Calculations on a film, in (110) orientation, of Zn2Ag8Sc (about 8 Å thick, orientation given in the ordered crystal's axes, with cadmium in place of the outermost silver) with rev-vdW-DF2 yield a work function of 4.35 eV.
Calculations on a sheet of PbFI [P4/nmm] (2 layers) with r²SCAN+rVV10 yield a cleavage energy Ecl of 0.25 J/m2.
Calculations on the ZrS (100) surface [P4/nmm, no. 129] (5.4 Å thick layer) with r²SCAN+SOC yield a work function of 3.39 eV.
Calculations on IrAg2Zn8 [Immm] with r2SCAN yield a unit-cell edge length a of 4.215 angstrom, a b of 6.790 angstrom and a c-axis length of 11.43 angstrom.
Calculations on ordered Mg0.5Cd0.5Sn4Te5 [P4/m, no. 83] with revTPSS (remark: doubtful: it includes the strain energy of another functional's geometry) yield an energy of mixing ΔE_mix (reference states: CdSn4Te5 and MgSn4Te5, both in space group I4/m) of 0.479 meV/atom.
With WC, we obtain for Al4GaInCdLa [P4mm, no. 99] a density of electronic states g(E) within roughly 0.4 eV on either side of the Fermi level of 0.387 states/eV per atom.
Calculations on the Pd2Pt4V (001) surface [C2/m, no. 12] (12.2 Å thick layer) with rMS-RPBEl yield a density of electronic states g(E) within roughly 0.2 eV on either side of the Fermi level of 1.201 states/eV per atom.
Calculations on a C(Se) center in tetradymite-type Bi2Se2Te (on 1 of 14 sublattice sites) with DSH (remark: doubtful: a hybrid seldom loses a moment, so this one has probably kept a false state from its start) yield a theoretical largest eigenvalue gap in the neighborhood of the Fermi level of 0.557 eV, a total magnetic moment per cell of 0.000 μB and a maximum spin magnetic moment on a single atom of 0.399 μB. In experiments on undoped Bi2Se2Te (alloy, R-3m), the band gap is 0.25 eV (ARPES at 10-80 K).